When marcasite-type iron diphosphide in Pnnm, No. 58 (+3% biaxial strain in the (001) plane) is calculated with GW (G₀W₀@PBE), the calculated minimum vertical band gap is 0.889 eV.
We ran B3LYP on the thallium gold copper oxide Tl2AuCuO2 in C2/m, No. 12 and found that its calculated minimum vertical band gap is 2.555 eV.
When Ti2Si3C5 in P3m1, No. 156 is calculated with GW (G₀W₀@PBE), the calculated minimum vertical band gap is 1.595 eV.
We ran HSE06@PBE on ordered Hf0.5Zr0.5Cl4 in P2, No. 3 (+2% biaxial strain in the (100) plane, other dimensions held) and found that its calculated minimum vertical band gap is 5.279 eV.
We ran SCAN on ZrHfSi2O8 in C222, No. 21 and found that its calculated minimum vertical band gap is 4.171 eV.
When the titanium tin sulfide TiSn3S8 in R-3m, No. 166 (+2.25% biaxial strain in the (0001) plane) is calculated with GLLB-SC, the calculated minimum vertical band gap is 1.315 eV.
We ran PBE on a 2D form of molybdenum diselenide and found that its calculated minimum vertical band gap is 1.438 eV.
When ordered W0.5Mo0.5O3 in Pm, No. 6 (+3% biaxial strain in the (001) plane, other dimensions held) is calculated with PBE0@PBE, the calculated minimum vertical band gap is 5.022 eV.
When Cs2FCl in P4/mbm, No. 127 (on the lattice of Cs2FBr) is calculated with HSE06@PBE, the calculated minimum vertical band gap is 5.795 eV.
We ran PBE0@PBE on Zn3LuPAs2 in P-6m2, No. 187 and found that its calculated minimum vertical band gap is 2.372 eV.
When ordered Mo0.5W0.5S2 in P-6m2, No. 187 is calculated with PBE0@PBE, the calculated minimum vertical band gap is 2.751 eV. When Mo0.5W0.5S2 (alloy, P63/mmc) is measured, the smallest direct gap is 1.86 eV (300 K, A exciton transition energy, exciton binding not added).
When ordered Hf0.5Ti0.5O2 in I-4m2, No. 119 (at 5 GPa) is calculated with MS2, the calculated minimum vertical band gap is 3.074 eV.
When tin monoxide in Cmc21, No. 36 is calculated with optB88-vdW, the calculated minimum vertical band gap is 1.584 eV. When SnO (P4/nmm) is measured, the smallest direct gap is 2.5 eV.
When Na2Au4CdS4 in Ibam is calculated with vdW-DF-cx, the calculated minimum vertical band gap is 1.793 eV.
When sodium niobate in R3m, No. 160 (+1.6% biaxial strain in the (0001) plane) is calculated with PBE0, the calculated minimum vertical band gap is 5.641 eV. In experiments on unstrained NaNbO3 (Pbcm), the smallest direct gap is 4.45 eV (295 K, spectroscopic ellipsometry).
We ran HSE06@PBE on a 2D form of indium monoselenide and found that its calculated minimum vertical band gap is 2.470 eV.